Mg4ZnHgAs4 [P3m1], 1 + 1 superlattice by PET-OMat-S (machine-learned potential) → formation enthalpy -0.38 eV per atom
GaRbS2 [Ama2] by DFT (PBEsol) → formation enthalpy -1.02 eV per atom
indium monotelluride (InTe) [P63/mmc] by r2SCAN meta-GGA → formation enthalpy -0.38 eV per atom; vs observed: InTe (I4/mcm): formation enthalpy = -71.2 kJ/mol, or -0.369 eV/atom (298.15 K, direct synthesis in a calorimetric bomb)
W2Pt2AlCu [P21/m], 2 + 2 superlattice by r2SCAN meta-GGA → formation enthalpy -0.28 eV per atom